Simulation summary

## In2Te5 (C2/m), +1.5% uniaxial strain along [010]
HSE06+D3(BJ) results
atomic volume: 31.9 Å³ per atom
experiment: unstrained In2Te5 (C2/c): volume = 35.19 Å³/atom (diffraction)

## YLu2TaO7 (Cmcm)
r²SCAN+D3(BJ) results
mh* (harmonic average over directions): 1.627 mₑ

## GaInNa2Se4 (I-4)
DFT (r2SCAN) results
remark: without LO-TO splitting
ω_max(Γ): 248 cm⁻¹

## NbScO4 (C2/m)
SCAN+rVV10 results
remark: doubtful: it includes the strain energy of another functional's geometry
formation enthalpy: -3.44 eV/atom

## Ag2BeSiS4 (I-4)
rSCAN results
remark: doubtful: it includes the strain energy of another functional's geometry
formation enthalpy: -0.67 eV/atom

## FeRu2Hf3 (P4/mmm)
DFT (r2SCAN) results
atomic volume: 16.4 Å³ per atom

## L12 Al3Ti (Pm-3m)
hybrid DFT (HSE06) results
lowest zone-center optical phonon frequency (negative if imaginary): 268.6 cm⁻¹

## In3AuTa4 (P4/mmm)
SevenNet-l3i5 (machine-learned potential) results
incompressibility: 158 GPa

## 2H-CrS2 (P63/mmc), +1.8% shear strain between [11-20] and [0001]
HSE06+D3 results
mean nearest-neighbor separation: 2.247 Å
min. S–1NN distance: 2.247 Å
longest center-to-vertex distance in the S coordination polyhedron: 2.247 Å

## Al3InPSb3 (R3m), -3% uniaxial strain along [11-20], other dimensions held
DFT (PBEsol) results
strain energy per atom: 8.346 meV atom⁻¹
uniaxial stress σ (positive in tension): -3.239 GPa

## ZnMg3Na2K2P4 (Fmm2)
hybrid DFT (HSE06) results
atomic volume: 22.8 Å³ per atom

## RbC2N2Br (C2/m), -0.75% biaxial strain in the (001) plane
EV93 results
ε∞ (isotropic average): 2.226
orientationally averaged refractive index in the long-wavelength limit: 1.492

## ordered CdS0.5Se0.5 (R3m), +3% biaxial strain in the (0001) plane
MS1 results
calculated electronic band gap: 1.04 eV

## Sc2BiLaO6 (Imm2)
DFT (PBEsol) results
formation enthalpy: -2.99 eV/atom

## ordered CuGa0.5Al0.5 (C2/m)
r²SCAN+SOC results
density of states within about 0.2 eV of the Fermi energy: 0.288 states/eV per atom
⟨vF⟩: 9.125 10⁵ m/s

## YNaSeTe (R3m)
mBEEF results
atomic volume: 28.6 Å³ per atom